Task: estimate the r2SCAN+D3(BJ) result for Sb2STe2 (Cm) (at 6 GPa) (remark: doubtful: the gap is so narrow that the bands may be crossed or inverted).
Answer: calculated smallest direct gap 0.068 eV

Task: estimate the GGA-PBEsol result for Mn2Ba2Sb2O (P6_3/mmc) (+2% biaxial strain in the (0001) plane).
Answer: lattice constant a 4.738 Å, lattice constant c 19.33 Å, density 5.692 g/cm³, mean distance to the nearest neighbour 2.539 Å, shortest distance from Ba to its first shell of neighbours 2.736 Å and longest distance from Ba to its first shell of neighbours 3.518 Å
In the lab, unstrained Mn2Ba2Sb2O (P63/mmc) shows a = 4.703, c = 19.94 Å (295 K, powder X-ray diffraction).

Task: estimate the rev-vdW-DF2 result for γ-GaSe (R3m) (+2.4% biaxial strain in the (0001) plane, other dimensions held) (remark: doubtful: the gap is so narrow that the bands may be inverted).
Answer: electron effective mass 0.06 m_e
Experiment gives unstrained GaSe (phase not stated) an electron mass of 1.6 m_e (along c).

Task: estimate the PBEsol+D3 result for AlIn2Cu3O6 (C2/m) (+4.5% uniaxial strain along [001], other dimensions held).
Answer: electron effective mass 0.44 m_e

Task: estimate the GGA-PBEsol result for CoTiSn (P63/mmc) (remark: doubtful: it includes the strain energy of another functional's geometry).
Answer: formation energy -0.37 eV/atom

Task: estimate the r2SCAN+rVV10 result for CoRhCuTa (Pmmm) (at 7.5 GPa).
Answer: volume 12.7 Å³/atom

Q: What does GGA-PBE give for Al10MoNi (P312) (-1.5% biaxial strain in the (0001) plane)?
A: The density of states within about 0.4 eV of the Fermi level is 0.493 states/eV per atom, the energy relative to the unstrained cell is 3.334 meV/atom and the mean in-plane stress, positive in tension is -2.508 GPa.

Q: What does B3PW91 give for rock-salt YN (Fm-3m)?
A: The calculated band gap is 1.39 eV.
Measurements on it find a band gap of 1.5 eV.

Q: What does GGA-PBE give for Ti3YBa2O8 (P4/mmm)?
A: The lattice constant a is 3.992 Å, the lattice constant c is 11.55 Å, the density is 5.730 g/cm³ and the mean distance to the nearest neighbour is 2.141 Å.

Task: estimate the GGA-PBE result for La3Si2 (P4/mbm).
Answer: density of states within about 0.2 eV of the Fermi level 1.117 states/eV per atom

Task: estimate the PBEsol0 result for cubic perovskite MnTlF3 (remark: not the ground state).
Answer: largest spin moment on one atom 4.656 μB
Experiment gives MnTlF3 (Pm-3m) an ordered moment of 4.9 μB (for Mn, neutron powder diffraction).

Task: estimate the MACE-MPA-0 (machine-learned potential) result for Nb3Ta3Si2 (R32) (remark: without LO-TO splitting).
Answer: highest zone-center phonon 268 cm-1

Q: What does rSCAN give for WBa3O6 (Fm-3m) (remark: doubtful: it includes the strain energy of another functional's geometry)?
A: The formation energy is -2.87 eV/atom.

Q: What does MACE-MPA-0 (machine-learned potential) give for In5P3As2 (I-4m2)?
A: The bulk modulus is 63 GPa.

Q: What does GGA-PBEsol give for cubic TiSnO3?
A: The calculated smallest direct gap is 1.038 eV.

Q: What does PW91 give for AgMg2Li (Fm-3m)?
A: The density of states within about 0.2 eV of the Fermi level is 0.344 states/eV per atom and the mean Fermi velocity is 10.35 10⁵ m/s.

Task: estimate the GGA-PBEsol result for Sc5BN6 (P3m1).
Answer: formation energy -1.45 eV/atom

Task: estimate the GGA-PBEsol result for VTa3O10 (Amm2) (-1.6% biaxial strain in the (001) plane).
Answer: hole mass (harmonic mean over directions) 2.151 m_e, energy relative to the unstrained cell 4.485 meV/atom and mean in-plane stress, positive in tension -2.778 GPa

Q: What does PET-OMAD-S (machine-learned potential) give for RhTe (F-43m)?
A: The shear modulus (Hill average) is 6.72 GPa, the Young's modulus (Hill average) is 19.72 GPa and the energy relative to the P63/mmc structure is 285.6 meV/atom.

Q: What does GGA-PBE give for TiVSi (F-43m)?
A: The density of states within about 0.2 eV of the Fermi level is 1.065 states/eV per atom, the mean Fermi velocity is 3.273 10⁵ m/s, the spin polarisation near the Fermi level is -24.78 % and the largest spin moment on one atom is 2.288 μB.

Q: What does PBE+D3(BJ) give for wurtzite AlN (P63mc)?
A: The calculated band gap is 4.03 eV.
In the lab, it shows a band gap of 6.2 eV (wurtzite, 300 K, direct).

Q: What does GGA-PBE give for lautite (CuAsS) (Pnma)?
A: The volume is 20.0 Å³/atom.
When it is measured, the volume is 19.37 Å³/atom (diffraction).

Q: What does LDA give for Sc2SSeTe (R3m)?
A: The electron effective mass is 0.68 m_e.

Task: estimate the MACE-MPA-0 (machine-learned potential) result for Na2TaBiO6 (P4/mmm) (+1% uniaxial strain along [100]).
Answer: volume 13.8 Å³/atom

Task: estimate the PET-OMat-S (machine-learned potential) result for TiHfCd2O6 (R3).
Answer: volume 12.3 Å³/atom

Q: What does GGA-PBEsol give for a sheet of Mo2SSe3 (+1.5% uniaxial strain along a shortest lattice vector)?
A: The energy relative to the unstrained cell is 2.218 meV/atom and the uniaxial stress, positive in tension is 1.662 N/m.

Q: What does LDA give for Cd2AsBr (R3m)?
A: The volume is 28.8 Å³/atom.

Task: estimate the GGA-PBEsol result for InAgO2 (P3m1) (at 4 GPa).
Answer: calculated band gap 0.00 eV
In experiments on InAgO2 (R-3m), the optical gap is 2.1 eV (from a Tauc plot, at an unstated temperature, by diffuse reflectance, on a powder).

Task: estimate the HSE result for a 2D form of ZnCl2.
Answer: ionization potential 8.76 eV

Q: What does r²SCAN give for cubic MgNaF3?
A: The mean electronic relative permittivity is 1.873, the long-wavelength refractive index (mean over directions) is 1.368 and the birefringence (extraordinary less ordinary index) is 0.000.
In the lab, MgNaF3 (Pnma) shows a refractive index of 1.364 (at 589 nm, 298 K, mean refractive index in sodium light). In the lab, MgNaF3 (neighborite, Pnma) shows a size of the birefringence of 0.003 (at 589 nm).

Task: estimate the GGA-PBEsol result for Hf3CN2 (P6_322) (+1.6% biaxial strain in the (0001) plane).
Answer: calculated band gap 0.00 eV

Q: What does PET-OMAD-S+D3(BJ) (machine-learned potential) give for Ga4NPAs2 (C2)?
A: The volume is 18.1 Å³/atom.